Calculated properties

compound, space group, system, functional, remark, result, experiment
Ti2NbSiGe5, C2, -, MACE-MPA-0 (machine-learned potential), -, average volume per atom 15.8 Å³ per atom, -
Cs2HgF6, Fm-3m, -, r²SCAN, -, a-axis lattice constant 9.075 Å; density ρ 5.157 g/cm3; average nearest-neighbor distance ⟨dNN⟩ 2.345 Å, -
Ga7P2As3Sb2, Cm, at 0.5 gigapascals, PET-MAD-S 1.6+D3(BJ) (machine-learned potential), -, average volume per atom 23.1 Å³ per atom, -
TaW4, I4/m, -, PBEsol, -, N(E) within ~0.2 eV of EF 0.373 states/eV per atom; modulus of rigidity (Hill average) 138.8 GPa; polycrystalline Young's modulus (Hill) 360.6 GPa; C11 487.7 GPa; C12 212.4 GPa; C13 196.4 GPa, "Ta0.2W0.8 (alloy, Im-3m): Young's modulus 321 GPa (polycrystal, powder metallurgy, read from smoothed curve)"
Zr4N, Cmce, -, MACE-MPA-0 (machine-learned potential), without LO-TO splitting, highest phonon wavenumber at q = 0 (without LO–TO splitting) 486 cm-1, -
carbon dioxide, Cmce, at 0.5 gigapascals, r2SCAN+rVV10, without LO-TO splitting, highest phonon wavenumber at q = 0 (without LO–TO splitting) 2390 cm-1, "CO2 (alpha-CO2 (cubic), Pa-3): highest zone-centre phonon 2344 cm⁻¹ (film, 65 K, infrared transmission spectroscopy)"
C5H7N11O6, P-1, at 0.5 gigapascals, r2SCAN+D4, -, theoretical VBM–CBM gap 1.79 eV, -
NiCu4, P4_2/m, -, EAM (force field), -, min. optical phonon freq. at Γ (imag. as negative) 122.7 cm-1, -
Ni2Pt7, Fmmm, -, r²SCAN, doubtful, νH 0.388; vL (polycrystal) 4.190 km s⁻¹; polycrystalline shear wave velocity 1.792 km s⁻¹; ΘD (elastic) 247.7 K, -
Hf3ScP4, P3m1, -, r²SCAN, -, E_f -1.50 eV/atom, -
ZrCr3Al2C2, P3m1, -, PET-OMat-S (machine-learned potential), -, average volume per atom 12.6 Å³ per atom, -
La3Au2, I4/mmm, -, HSE06, doubtful: it relaxed to a cell whose proportions differ from the given one's by over 8%, min. optical phonon freq. at Γ (imag. as negative) 41.54 cm-1, -
C9H11ClN2O, P-1, at 2 gigapascals, rVV10, doubtful, average electron effective mass 4.87 m0, -
Ni2Ag2Cu3Al3, Cm, at 6 gigapascals, LDA, -, N(E) within ~0.2 eV of EF 0.376 states/eV per atom, -
In3Te2, R-3m, -, PBEsol, -, N(E) within ~0.2 eV of EF 0.339 states/eV per atom, -
Ge2SnSiO8, Pmmm, under uniaxial strain of -2% in the [001] direction, r²SCAN, -, theoretical minimum direct energy gap 2.510 eV, -